Task: estimate the PET-OMAD-S (machine-learned potential) result for Mg3SeTe2 (space group P3m1).
Answer: cell volume per atom 30.8 Å³/atom

Q: What does PBE give for SrCd2P2 (space group P-3m1)?
A: The cell volume per atom is 24.7 Å³/atom.

Experimentally, unstrained LiH (Fm-3m) has a volume of 8.45 Å³/atom (diffraction).
Q: What does PBE+D3(BJ) give for rock salt LiH (under uniaxial strain of +1.5% in the [110] direction)?
A: The cell volume per atom is 7.4 Å³/atom.

Q: What does PBE give for ZrTi3O8 (space group C222) (+1.6% biaxial strain in the (010) plane)?
A: The cell volume per atom is 12.5 Å³/atom.